trigonal Bi$_{2}$CaMg$_{2}$ [No. 164], +1% biaxial strain in (0001), no Poisson relaxation
functional: DFT (PBEsol)
hole mass (harmonic mean over directions): 0.077 m_e
energy relative to the unstrained cell: 1.713 meV/atom
mean in-plane stress, positive in tension: 0.945 GPa
experimental value: unstrained Bi2CaMg2 (P-3m1): hole mass 0.46 m_e (single crystal, density-of-states mass from room-temperature Seebeck and Hall data)

tetragonal F$_{4}$MgZn [No. 141], external pressure of 7.5 GPa
functional: rev-vdW-DF2
remark: doubtful
hole mass (harmonic mean over directions): 2.422 m_e

LaCuHf2O6 [P4/mmm], on the lattice of LaCuTi2O6
functional: DFT (PBEsol)
remark: doubtful
hole mass (harmonic mean over directions): 2.620 m_e

Li2BaTa2O7 [I4/mmm], +1.5% uniaxial strain along [110], other dimensions held
functional: DFT (PBEsol)
remark: doubtful
hole mass (harmonic mean over directions): 1.423 m_e

CdSnO2 [P21/m]
functional: DFT (r2SCAN)
hole mass (harmonic mean over directions): 0.868 m_e

tetragonal CdIn$_{2}$Se$_{4}$ [No. 111], +1% biaxial strain in (001), no Poisson relaxation
functional: DFT (PBEsol)
hole mass (harmonic mean over directions): 0.763 m_e
energy relative to the unstrained cell: 1.253 meV/atom
mean in-plane stress, positive in tension: 0.772 GPa

monoclinic GeN$_{8}$Si$_{5}$ [No. 6], uniaxially strained by +2% along [100], zero transverse strain
functional: GFN1-xTB (tight binding)
hole mass (harmonic mean over directions): 1.872 m_e
energy relative to the unstrained cell: 4.058 meV/atom
uniaxial stress, positive in tension: 5.587 GPa

monoclinic Br$_{6}$CsGe$_{2}$Na [No. 6]
functional: r2SCAN+D3(BJ)
remark: doubtful
hole mass (harmonic mean over directions): 1.976 m_e

cubic Ge$_{3}$N$_{4}$ [No. 220]
functional: DFT (PBEsol)
remark: doubtful
hole mass (harmonic mean over directions): 1.536 m_e

monoclinic N$_{8}$Si$_{3}$Zr$_{3}$ [No. 5]
functional: GLLB-SC
remark: doubtful
hole mass (harmonic mean over directions): 1.815 m_e

tetragonal BaGaLiP$_{2}$ [No. 119], -2% [001] uniaxial strain
functional: GLLB-SC
hole mass (harmonic mean over directions): 0.314 m_e

monoclinic Ge$_{8}$SSe$_{4}$Te$_{3}$ [No. 6], uniaxially strained by +4.5% along [010], zero transverse strain
functional: DFT-LDA
hole mass (harmonic mean over directions): 0.463 m_e

tetragonal InN$_{4}$ScY$_{2}$ [No. 119], (001) in-plane biaxial strain of +1.5%
functional: DFT (PBE)
remark: doubtful
hole mass (harmonic mean over directions): 0.374 m_e

ScYN2 [P3m1], on the lattice of ScInN2
functional: DFT (PBEsol)
hole mass (harmonic mean over directions): 2.135 m_e

monoclinic Se$_{5}$Te$_{3}$W$_{4}$ [No. 8], (100) in-plane biaxial strain of +2.4%
functional: PBE+D3(BJ)
hole mass (harmonic mean over directions): 0.855 m_e
energy relative to the unstrained cell: 14.49 meV/atom
mean in-plane stress, positive in tension: 4.368 GPa

rhombohedral Ge$_{2}$N$_{4}$Sn [No. 160]
functional: GLLB-SC
remark: doubtful
hole mass (harmonic mean over directions): 1.288 m_e

MnO2 [P42nm]
functional: PBEsol+U
hole mass (harmonic mean over directions): 1.677 m_e
largest spin moment on one atom: 3.020 μB
experimental value: MnO2 (P42/mnm): ordered moment 2.34 μB (for Mn)

double perovskite Cs$_{2}$F$_{6}$InK, +3% shear, axes [110] and [001]
functional: DFT-LDA
remark: doubtful
hole mass (harmonic mean over directions): 1.958 m_e

rhombohedral AlAs$_{2}$In$_{3}$P$_{2}$ [No. 160], +0.75% [1$\bar{1}$00] uniaxial strain
functional: DFT (PBE)
remark: doubtful: the gap is so narrow that the bands may be inverted
hole mass (harmonic mean over directions): 0.077 m_e

trigonal As$_{2}$Ga$_{3}$P [No. 156], cell parameters taken from Al$_{3}$PAs$_{2}$
functional: AM05
hole mass (harmonic mean over directions): 0.140 m_e

β-InSe [No. 194], -4.5% biaxial strain in (0001), no Poisson relaxation
functional: r2SCAN+D3(BJ)-ATM
hole mass (harmonic mean over directions): 0.315 m_e
energy relative to the unstrained cell: 38.26 meV/atom
mean in-plane stress, positive in tension: -5.020 GPa
experimental value: unstrained InSe (3-layer polytype, R3m): hole mass 0.73 m_e (in the basal plane, photoluminescence of acceptor levels)

tetragonal F$_{7}$GeTl$_{3}$ [No. 127], (001) in-plane biaxial strain of -1.6%
functional: DFT (r2SCAN)
hole mass (harmonic mean over directions): 1.115 m_e
energy relative to the unstrained cell: 1.774 meV/atom
mean in-plane stress, positive in tension: -0.761 GPa

paraelectric LiNbO3 [R-3c], at 8 GPa
functional: DFT (PBE)
remark: doubtful
hole mass (harmonic mean over directions): 1.708 m_e

tetragonal O$_{6}$Pb$_{2}$TaY [No. 123]
functional: DFT (PBE)
remark: doubtful
hole mass (harmonic mean over directions): 0.737 m_e